Benchmark for Te6O11Br2 (Cmcm)

Volume: expt.: 16.93 Å³/atom (diffraction) | calculated: MACE-MPA-0 (machine-learned potential) 18.43 Å³/atom; r2SCAN+rVV10 16.6 Å³/atom; r2SCAN 17.21 Å³/atom; PBE 18.04 Å³/atom